Calculated properties

With PBEsol, we obtain for tetragonal H₄LuTi in P4/mmm, no. 123 a longitudinal speed of sound in a polycrystal of 5.173 km/s, a transverse speed of sound in a polycrystal of 2.833 km/s and an elastic Debye temperature of 461.4 K. Calculations on rock-salt LaP in Fm-3m with PBEsol yield a longitudinal speed of sound in a polycrystal of 5.148 km/s, a transverse speed of sound in a polycrystal of 2.968 km/s and an elastic Debye temperature of 328.3 K. With PET-OMAD-S (machine-learned potential), we obtain for half-Heusler FeSbTa a longitudinal speed of sound in a polycrystal of 4.747 km/s, a transverse speed of sound in a polycrystal of 2.559 km/s and an elastic Debye temperature of 330.6 K. Calculations on cubic Al₄Co₃Os in Im3̄m, no. 229 with LDA yield a longitudinal speed of sound in a polycrystal of 6.917 km/s, a transverse speed of sound in a polycrystal of 4.033 km/s and an elastic Debye temperature of 587.5 K. With PET-OMAD-S (machine-learned potential), we obtain for cubic Ca₃GeN in Pm3̄m, no. 221 a longitudinal speed of sound in a polycrystal of 6.004 km/s, a transverse speed of sound in a polycrystal of 3.651 km/s and an elastic Debye temperature of 432.1 K. With PBEsol, we obtain for cubic ordered CaTe₀.₇₅S₀.₂₅ in Pm3̄m, no. 221 a longitudinal speed of sound in a polycrystal of 4.447 km/s, a transverse speed of sound in a polycrystal of 2.609 km/s and an elastic Debye temperature of 279.5 K. Calculations on cubic Al₂CoCu in Fm3̄m, no. 225 with PET-OMat-S (machine-learned potential) yield a longitudinal speed of sound in a polycrystal of 6.194 km/s, a transverse speed of sound in a polycrystal of 3.221 km/s and an elastic Debye temperature of 463.6 K. Calculations on pyrite-type FeSe₂ with PET-OMAD-S (machine-learned potential) yield a longitudinal speed of sound in a polycrystal of 6.036 km/s, a transverse speed of sound in a polycrystal of 3.740 km/s and an elastic Debye temperature of 494.3 K. Experimentally, FeSe2 (Pnnm) has a Debye temperature of 366 K (calorimetric, low-temperature limit). With PET-OMAD-S (machine-learned potential), we obtain for cubic C₅Si₃ in P4̄3m, no. 215 a longitudinal speed of sound in a polycrystal of 12.82 km/s, a transverse speed of sound in a polycrystal of 8.373 km/s and an elastic Debye temperature of 1307 K. Calculations on MoSi2-type Al₂Os (biaxially strained by -0.5% in the (110) plane) with PBEsol yield a longitudinal speed of sound in a polycrystal of 6.458 km/s, a transverse speed of sound in a polycrystal of 3.945 km/s and an elastic Debye temperature of 542.6 K. Calculations on cubic Pd₃Sc in Pm3̄m, no. 221 (constrained to the YPd₃ lattice) with PET-OMAD-S (machine-learned potential) yield a longitudinal speed of sound in a polycrystal of 4.327 km/s, a transverse speed of sound in a polycrystal of 2.281 km/s and an elastic Debye temperature of 297.2 K. With PET-OMat-S (machine-learned potential), we obtain for cubic Al₂CdO₄ in Fd3̄m, no. 227 (constrained to the ZnAl₂O₄ lattice) a longitudinal speed of sound in a polycrystal of 7.886 km/s, a transverse speed of sound in a polycrystal of 3.194 km/s and an elastic Debye temperature of 503.8 K. Calculations on cubic MoNiTiW in F4̄3m, no. 216 with MACE-MPA-0 (machine-learned potential) yield a longitudinal speed of sound in a polycrystal of 5.220 km/s, a transverse speed of sound in a polycrystal of 2.396 km/s and an elastic Debye temperature of 328.7 K. With PBEsol, we obtain for cubic ordered RbBr₀.₂₅Cl₀.₇₅ in Pm3̄m, no. 221 a longitudinal speed of sound in a polycrystal of 2.964 km/s, a transverse speed of sound in a polycrystal of 1.627 km/s and an elastic Debye temperature of 162.9 K. With PET-OMAD-S (machine-learned potential), we obtain for full-Heusler PbPd₂Y a longitudinal speed of sound in a polycrystal of 3.561 km/s, a transverse speed of sound in a polycrystal of 1.540 km/s and an elastic Debye temperature of 192.5 K. As measured, it has a Debye temperature of 173 K (calorimetric, low-temperature Cp/T analysis). Calculations on cubic ordered NaI₀.₂₅Br₀.₇₅ in Pm3̄m, no. 221 with LDA yield a longitudinal speed of sound in a polycrystal of 3.409 km/s, a transverse speed of sound in a polycrystal of 1.893 km/s and an elastic Debye temperature of 212.0 K.